Q: What does r²SCAN give for Hf₂ZrVO₈ (Cmmm) ((001) biaxial strain, ε_∥ = -3.6%, ε_⊥ = 0)?
A: The maximum site-projected spin moment is 0.973 μ_B and the mean in-plane normal stress in the tension-positive convention is -21.39 GPa.

Q: What does HSE06 give for CsCl-type BeCo?
A: The maximum site-projected spin moment is 0.014 μ_B.

Task: estimate the PBEsol+U result for Nd₂FeScO₆ (P4/mmm) (cell parameters taken from La₂FeScO₆) (remark: doubtful).
Answer: maximum site-projected spin moment 2.963 μ_B

Q: What does PBEsol give for CuV₂O₆ (copper metavanadate) (P1̄)?
A: The maximum site-projected spin moment is 0.557 μ_B.
Measurements on it find an ordered moment of 0.7 μB (triclinic, for Cu, 0 K, powder neutron diffraction with NMR extrapolation).